At the r2SCAN+rVV10 level, SrHgSb [C2/m] shows a surface energy for the energetically favored orientation and termination of 0.54 J/m2 and a work function of the most stable termination of the lowest-energy surface of 3.21 eV.
At the r2SCAN+U level, CuCd2(PO4)2 [P-1] (remark: the magnetic order is undecided) shows a total magnetic moment per atom of 0.00 μB/atom.
At the DFT (r2SCAN) level, V36Rh17PdC18 [P-6m2] shows a bulk elastic modulus of 257 GPa.
According to r2SCANh, La24In7SbO48 [P1] (no spin) has a volume of 16.4 A^3/atom.
At the DFT (r2SCAN) level, MgTiN2 [Pnma] shows a shear modulus of elasticity of 86 GPa and a Young's modulus E of 221 GPa.
According to DFT (r2SCAN), the (100) surface of SrIrP [P213] has a surface energy σ of 1.30 J/m2.
In experiments on BiAlO3 (R3c), the density is 8.201 g/cm³ (perovskite, from unit-cell volume). According to r2SCAN+rVV10, rhombohedral BiAlO3 has a mass per unit volume of 8.58 g/cm³, an energy relative to competing phases of 30 meV atom⁻¹ and a cohesive energy of the solid of 5.31 eV/atom.
According to DFT (r2SCAN), YZrNi2 [P2_1/m] has a bulk elastic modulus of 106 GPa.
According to r2SCAN+rVV10, Mg3Ag4In [R-3m] has a total magnetic moment per atom of 0.00 μB/atom.
When BiSiTe3 (R-3) is measured, the band gap is 0.25 eV (infrared absorption edge). At the G0W0 with spin-orbit coupling level, BiSiTe3 [P-31m] shows a calculated band gap of 0.43 eV.
According to hybrid DFT (HSE06), RbSnIO6 [P6_322] has a calculated band gap of 4.18 eV.
According to hybrid DFT (HSE06), Ra2Ta2O7 [Cmcm] has a calculated band gap of 4.52 eV.
According to DFT (r2SCAN), the (21-30) surface of NiAs-type CuSn has a vacuum work function of 4.38 eV.
At the the study of doping limits (r2SCAN+rVV10, against HSE06's band edges) level, alpha-SnS [Pnma] shows an upper limit of the Fermi level under n-type doping, measured down from the CBM of 0.08 eV, a lowest Fermi level attainable by p-type doping, referenced to the VBM of -0.44 eV and a min(n-type doping limit below CBM, p-type doping limit above VBM) of -0.44 eV.
At the DFT (r2SCAN) level, He(i) in Ni2Sn [P6_3/mmc] shows an interstitial helium binding energy of -3.60 eV, a relaxation volume of one He interstitial of 11.6 Å3 and a change in total cell magnetisation on addition of one helium atom of 0.00 Bohr magnetons.
According to DFT (r2SCAN), KGd(CO3)2 [C2/c] has a bulk elastic modulus of 57 GPa.
According to DFT (PBEsol), orthorhombic Ni4Nb2O9 [Pbcn] has a mass per unit volume of 6.11 g/cm³ and an energy relative to competing phases of 130 meV atom⁻¹.
According to DFT (r2SCAN), ZrSnO4 [Cmmm] has a separation between the STH level and the top of the valence band of 1.45 eV and a STH binding energy of 0.34 eV.
According to DFT (r2SCAN), neutral Va(O) in GaIr2O6 [P-42_1m] (O-rich) has an E_form of 2.54 eV.
At the r2SCANh level, Ti12Sn3SiO32 [C2] shows an E_f of -3.02 eV/atom.
At the r2SCAN+rVV10, without spin-orbit coupling, at 300 K level, BiScS3 [Pnma] shows a conduction-band density of states effective mass of 0.44 m₀ and a hole DOS mass of 2.25 m₀.
At the DFT (r2SCAN) level, the (01-15) surface of Au31InS16 [R-3m] (remark: perhaps lowered by a distortion) shows a surface energy σ of 0.43 J/m2.
According to r2SCAN+rVV10, Nb5Sb4 [I4/m] has a bulk elastic modulus of 106 GPa.
At the DFT (PBEsol) level, Sr7Nb6O21 [R-3] shows a total magnetic moment per atom of 0.00 μB/atom.
According to HSEsol, Ag4Cu4Al8Te15S [P1] has a volume of 27.6 A^3/atom.
At the r2SCAN+rVV10 level, the (010) surface of Ag2S3 [Fdd2] shows an ionization potential (IP) of 5.29 eV.
At the HSE06 with spin-orbit coupling where it matters, averaged at 300 K, over all directions level, Cu2ZnSnTe3Se [Cm] shows a direction-averaged hole mass from HSE06 of 0.37 m₀.
According to DFT (PBEsol), LaMn2Si2 [I4/mmm] has an E_f of -0.53 eV/atom.
At the r2SCAN+rVV10 level, the (411) surface of UPt8 [I4/mmm] shows a surface energy σ of 2.12 J/m2.
At the G0W0 with spin-orbit coupling level, AgZn2AlSe4 [I-42m] shows a calculated band gap of 2.44 eV.
At the r2SCAN, at 300 K with vibrations level, ScPtAl [Pnma] shows a mean atomic volume at room temperature (r²SCAN, lattice vibrations included) of 17.64 A^3/atom.
At the DFT (r2SCAN) level, the (0001) surface of aluminum diboride [P6/mmm] shows a vacuum work function of 4.85 eV.